DFT results

In the lab, MgZn2O3 (alloy, P63mc) shows a band gap of 3.99 eV (film, optical transmission). MgZn2O3 (space group Cm) (-1% biaxial strain in the (010) plane) was studied in HSE06@PBE, where its calculated minimum direct band gap equals 3.169 eV.

CuPt-ordered GaAlAs2 (space group R3m) (+3% uniaxial strain along [0001]) was studied in GW (G₀W₀@PBE), where its calculated minimum direct band gap equals 1.277 eV.